DFT results

CoRh₂Au (I4̄m2, tetragonal) by r2SCAN → density 13.46 g/cm³, mean distance to the nearest neighbour 2.697 Å, lattice constant a 3.815 Å, lattice constant c 7.831 Å, mean distance from the Au site to its 12 nearest neighbours 2.721 Å
Nb₅Mo (Cmmm, orthorhombic), -1.2% uniaxial strain along [010] by HSE06 (remark: doubtful: differences from other cells or methods may come from unequal k-meshes, smearings or other settings) → lowest optical phonon at the zone centre (negative if imaginary) 118.8 cm⁻¹
K₂NaH₃F₆ (C2/m, monoclinic) by LDA → energy of mixing from KHF2 and NaHF2 in the R-3m structure 4.474 meV/atom
RuO2 (P42/mnm), +1.8% shear strain between [110] and [001] by HSE06 → density of states within about 0.2 eV of the Fermi level 0.193 states/eV per atom
MnCuGa (P6₃/mmc, hexagonal), +1.6% biaxial strain in the (11-20) plane by PBEsol (remark: without LO-TO splitting) → top optical phonon 268 cm⁻¹
MoPd₃ (R3̄m, rhombohedral), +2.25% shear strain between [1-100] and [11-20] by EAM (force field) (remark: without LO-TO splitting) → top optical phonon 204 cm⁻¹
ZrRhPtIn (I4̄m2, tetragonal) by PET-OMat-S (machine-learned potential) → energy of formation -0.78 eV per atom
alpha-Ti (P63/mmc) by AM05 → computed band gap 0.00 eV [experiment: band gap 0 eV (a metal, no gap)]
VNbO₅ (P4/nmm, tetragonal) by r2SCAN → computed band gap 1.83 eV
TiHfAu (P3̄m1, trigonal) by PBEsol → elastic constant C33 275.9 GPa, elastic constant C44 36.44 GPa, Drude plasma energy (mean over directions) 3.468 eV, Drude plasma energy (in the basal plane) 3.370 eV, Drude plasma energy (along c) 3.656 eV, resistivity times mean free path, ρλ (mean over directions) 12.18 10⁻¹⁶ Ω m²
InAl5 (Pmmm) by PET-OMat-S (machine-learned potential) (remark: doubtful: it relaxed to a cell whose proportions differ from the given one's by over 8%) → bulk modulus 56 GPa
TaPt₆Al (P4/mmm, tetragonal) by EAM (force field) → bulk modulus 221 GPa
BaSr₂Mg₆N₆ (P3̄1m, trigonal) by PET-OMat-S+D3(BJ) (machine-learned potential) → shear modulus (Hill average) 72.41 GPa, Young's modulus (Hill average) 172.9 GPa, highest zone-centre vibration of the computed cell 512.1 cm⁻¹, energy of mixing from SrMg2N2 and BaMg2N2 in the P-3m1 structure 12.91 meV/atom, Poisson's ratio (Hill average) 0.194, longitudinal speed of sound in a polycrystal 6.847 km/s
BaPdO₃ (P6₃mc, hexagonal) by PBEsol → volume 14.8 Å³ per atom
Li₄AgAu₃O₄ (C2/m, monoclinic) by PBEsol → hole mass (harmonic mean over directions) 0.410 m_e, shear modulus (Hill average) 22.61 GPa, Young's modulus (Hill average) 61.73 GPa, Poisson's ratio (Hill average) 0.365, longitudinal speed of sound in a polycrystal 3.464 km/s
Pt₂CuZn (P4/mmm, tetragonal) by AM05 → energy of formation -0.36 eV per atom